Q: What does DFT-r2SCAN give for trigonal NbSSe (P3m1, trigonal) (on the lattice of MoSSe) (remark: doubtful)?
A: The electronic DOS in a window of about ±0.4 eV centered on the Fermi energy is 0.704 states/eV per atom.

Q: What does DFT-PBE give for trigonal ordered Ge0.125Si0.875C (P3m1, trigonal) (-1.5% uniaxial strain along [0001])?
A: The atomic volume is 10.6 Å3/atom.

Task: estimate the PET-OMAD-S+D3(BJ) (machine-learned potential) result for rhombohedral InTe (R3m, rhombohedral) (+2.4% biaxial strain in the (0001) plane).
Answer: strain energy per atom 6.730 meV/atom and mean biaxial stress (tension positive) 1.364 GPa

Task: estimate the PET-OMAD-S (machine-learned potential) result for trigonal CdHgZn2Te4 (P3m1, trigonal) (remark: without LO-TO splitting).
Answer: highest phonon wavenumber at q = 0 (without LO–TO splitting) 184 cm-1

Task: estimate the DFT-PBEsol result for monoclinic Ba2Sc4HfZrO12 (Pm, monoclinic) (at 16 GPa).
Answer: first-shell Ba bond distance (max.) 2.735 Å and ΔV/V -7.832 %

Q: What does DFT-PBE give for CdZn4O5 (R3m)?
A: The enthalpy of formation is -1.34 eV per atom.

When SnS (Pnma) is measured, the volume is 24.19 Å³/atom (diffraction).
Task: estimate the DFT (LDA) result for β-SnS.
Answer: atomic volume 22.2 Å3/atom

In experiments on Si3N4 (P31c), the formation enthalpy is -828.7 kJ/mol (powder, 298.15 K, fluorine combustion calorimetry).
Q: What does DFT-PBE give for alpha-Si3N4 (P31c) (remark: doubtful: it includes the strain energy of another functional's geometry)?
A: The enthalpy of formation is -1.09 eV per atom.

Q: What does PET-OMat-S (machine-learned potential) give for hexagonal HfTaFe4 (P63mc, hexagonal)?
A: The atomic volume is 13.5 Å3/atom.

Q: What does DFT (LDA) give for hexagonal HfS2 (P63mc, hexagonal)?
A: The hole effective mass (harmonic mean over directions) is 0.744 m_0.

Task: estimate the DFT-PBE result for Zn (R-3m) (remark: doubtful).
Answer: average electron speed at the Fermi level 13.97 10⁵ m/s

When CoGe (P213) is measured, the band gap is 0 eV (metallic, no gap).
Q: What does PBEsol0 give for FeSi-type CoGe?
A: The calculated bandgap is 0.00 eV.

Q: What does DFT-PBE give for In4Al4NP7 (Cm)?
A: The density ρ is 3.755 g/cm³, the mean nearest-neighbour (NN) spacing is 2.328 Å, the lattice constant a is 25.97 Å, the cell length b is 3.975 Å, the lattice constant c is 6.866 Å and the angle β between the conventional lattice vectors a and c is 95.34 deg.

Q: What does MACE-MPA-0+D3(BJ) (machine-learned potential) give for monoclinic ordered Cd0.5Zn0.5Te (Cm, monoclinic) (+3% biaxial strain in the (001) plane, other dimensions held)?
A: The strain energy per atom is 16.24 meV/atom and the mean biaxial stress (tension positive) is 2.543 GPa.

Q: What does DFT-PBE give for trigonal Cu2ScAlO4 (P-3m1, trigonal) (remark: without LO-TO splitting)?
A: The highest phonon wavenumber at q = 0 (without LO–TO splitting) is 732 cm-1.

Task: estimate the DFT-HSE06 result for tetragonal BaSc2HfO6 (P4/mmm, tetragonal).
Answer: calculated bandgap 2.85 eV